Compound, Symmetry, System, measured, Theory, Remark, Volume [Å³ per atom]
AlSBr, P3m1, -, -, rev-vdW-DF2, -, 24.8
Sc2O3, Pbca, -, Sc2O3 (Ia-3): volume 11.92 Å³/atom (diffraction), HSE06, -, 11.4
NbRu5C4, P4/mmm, -, -, r2SCAN, -, 11.0
Pd7Ag, Fm-3m, -, -, PBEsol, -, 14.8
Ti5Zr2C3N4, R3m, -1.2% (0001) biaxial strain, -, PBEsol, -, 10.2
ordered Mg0.5Cd0.5Se, Amm2, +1% (100) biaxial strain, -, r2SCAN, -, 29.1
Co2Mn2Y, I4/mmm, +1% (110) biaxial strain, -, r2SCAN, doubtful, 15.7
ZrPdAuPb, F-43m, -, -, PET-OMat-S (machine-learned potential), -, 20.3